DFT results

We ran PET-OMAD-S+D3(BJ) (machine-learned potential) on HgMg₂SeTe₂ [P3m1] (biaxially strained by -1.2% in the (0001) plane) (remark: without LO-TO splitting) and found that its highest Γ-point phonon frequency is 302 cm^-1.
When Al₄N₃P [P-43m] is calculated with optB88-vdW (remark: without LO-TO splitting), the highest Γ-point phonon frequency is 579 cm^-1.
We ran GGA-PBE on YPtSb [F-43m] (-2% biaxial strain in the (001) plane) (remark: without LO-TO splitting) and found that its highest Γ-point phonon frequency is 188 cm^-1.
We ran GGA-PBE on rutile SnO2 [P42/mnm] (+2.4% biaxial strain in the (110) plane, other dimensions held) (remark: without LO-TO splitting) and found that its highest Γ-point phonon frequency is 643 cm^-1. Experimentally, unstrained SnO2 (rutile, P42/mnm) has a highest zone-centre phonon of 776 cm⁻¹ (single crystal, B2g, Raman).
We ran PET-OMat-S (machine-learned potential) on Fe₃Ag [Pm-3m] (remark: without LO-TO splitting) and found that its highest Γ-point phonon frequency is 252 cm^-1.
We ran GGA-PBEsol on t-HfO₂ (+4.5% shear deformation between [001] and [100]) (remark: without LO-TO splitting) and found that its highest Γ-point phonon frequency is 679 cm^-1. Measurements on unstrained HfO2 (P21/c) find a highest zone-centre phonon of 773 cm⁻¹ (Raman scattering).
When In₂O [Pn-3m] is calculated with GGA-PBE (remark: without LO-TO splitting), the highest Γ-point phonon frequency is 257 cm^-1.
We ran MACE-MPA-0+D3(BJ) (machine-learned potential) on MoSSe [P-6m2] (biaxially strained by -1% in the (0001) plane) (remark: without LO-TO splitting) and found that its highest Γ-point phonon frequency is 481 cm^-1. Measurements on MoSSe (P3m1) find a highest zone-centre phonon of 442 cm⁻¹ (film, 1 layer, 10 K, Raman).
We ran GGA-PBE on AuCuI₂ [P3m1] (remark: without LO-TO splitting) and found that its highest Γ-point phonon frequency is 136 cm^-1.
We ran MACE-MPA-0 (machine-learned potential) on Mn₃PtNi₈ [C2/m] (remark: without LO-TO splitting) and found that its highest Γ-point phonon frequency is 283 cm^-1.
We ran GGA-PBE on ordered Ga₀.₅Al₀.₅N [P3m1] (remark: without LO-TO splitting) and found that its highest Γ-point phonon frequency is 684 cm^-1.
When ordered In₀.₂₅Ga₀.₅Al₀.₂₅As [P-4m2] (-3.6% [100] uniaxial strain, lateral dimensions fixed) is calculated with GFN1-xTB (tight binding) (remark: without LO-TO splitting), the highest Γ-point phonon frequency is 356 cm^-1.
We ran GGA-PBEsol on ordered In₀.₅Al₀.₅P₀.₅As₀.₅ [P3m1] (remark: without LO-TO splitting) and found that its highest Γ-point phonon frequency is 407 cm^-1.
We ran PBE+D3(BJ) on Ga4TeSeS2 [P3m1] (-2% uniaxial strain along [1-100]) (remark: without LO-TO splitting) and found that its highest Γ-point phonon frequency is 339 cm^-1.
When ordered In₁.₅Sc₁.₅BN₄ [P3m1] is calculated with MACE-MPA-0 (machine-learned potential) (remark: without LO-TO splitting), the highest Γ-point phonon frequency is 1033 cm^-1.
We ran GGA-PBE on ordered Mg₀.₅Cd₀.₅S [P3m1] (remark: without LO-TO splitting) and found that its highest Γ-point phonon frequency is 316 cm^-1.
We ran PET-MAD-S 1.6 (machine-learned potential) on ordered Cd₀.₅Hg₀.₅Te [P-4m2] (+2% strain applied along the [100] axis) (remark: without LO-TO splitting) and found that its highest Γ-point phonon frequency is 143 cm^-1.
When HfSiC2 [P3m1] is calculated with GGA-PBEsol (remark: without LO-TO splitting), the highest Γ-point phonon frequency is 853 cm^-1.
When Na₂Mg₅Sn₃ [I4/mmm] is calculated with PET-OMAD-S (machine-learned potential) (remark: without LO-TO splitting), the highest Γ-point phonon frequency is 260 cm^-1.
When In2TeSe [R3m] is calculated with PBE+D3(BJ) (remark: without LO-TO splitting), the highest Γ-point phonon frequency is 208 cm^-1.
When Sr2LaNbO6 [Amm2] is calculated with MACE-MPA-0 (machine-learned potential) (remark: without LO-TO splitting), the highest Γ-point phonon frequency is 797 cm^-1.
We ran GFN1-xTB (tight binding) on InGa2As3 [I-4m2] (-1.2% biaxial strain in the (001) plane) (remark: without LO-TO splitting) and found that its highest Γ-point phonon frequency is 242 cm^-1.
We ran GGA-PBE on tetragonal LaC2 [I4/mmm] (at 4 GPa) (remark: without LO-TO splitting) and found that its highest Γ-point phonon frequency is 1656 cm^-1.
When rock-salt AgCl [Fm-3m] (-3% biaxial strain in the (111) plane) is calculated with GGA-PBE (remark: without LO-TO splitting), the highest Γ-point phonon frequency is 112 cm^-1. Experimentally, unstrained AgCl (Fm-3m) has a highest zone-centre phonon of 119 cm⁻¹ (25 K, far-infrared reflection).
When ordered Ge₀.₅Sn₂.₅N₄ [Pm] is calculated with PET-OMAD-S+D3(BJ) (machine-learned potential) (remark: without LO-TO splitting), the highest Γ-point phonon frequency is 822 cm^-1.
We ran MACE-MPA-0 (machine-learned potential) on ZrCrN2 [P4/mmm] (on the lattice of ZrTiN2) (remark: without LO-TO splitting) and found that its highest Γ-point phonon frequency is 414 cm^-1.
We ran PBE+D3(BJ) on AlSb [F-43m] (remark: without LO-TO splitting) and found that its highest Γ-point phonon frequency is 316 cm^-1. As measured, it has a highest zone-centre phonon of 319 cm⁻¹ (infrared reststrahlen reflectivity).
We ran SevenNet-0+D3(BJ) (machine-learned potential) on InSbSe₂Te [R3m] (with the lattice vectors of BiSbSe₂Te) (remark: without LO-TO splitting) and found that its highest Γ-point phonon frequency is 168 cm^-1.
When Pt3S2Se4 [C2/m] is calculated with PET-MAD-S 1.6+D3(BJ) (machine-learned potential) (remark: doubtful: it relaxed to a cell whose proportions differ from the given one's by over 8%; without LO-TO splitting), the highest Γ-point phonon frequency is 317 cm^-1.
We ran MACE-MPA-0 (machine-learned potential) on GaB2AsSb2 [P3m1] (remark: doubtful: it relaxed to a cell whose proportions differ from the given one's by over 8%; without LO-TO splitting) and found that its highest Γ-point phonon frequency is 454 cm^-1.
When HfSi [Cmmm] is calculated with r2SCAN meta-GGA (remark: without LO-TO splitting), the highest Γ-point phonon frequency is 320 cm^-1.
When PdAs₂ [I4/mmm] (biaxially strained by -1.2% in the (001) plane) is calculated with PBE+D3(BJ) (remark: without LO-TO splitting), the highest Γ-point phonon frequency is 172 cm^-1.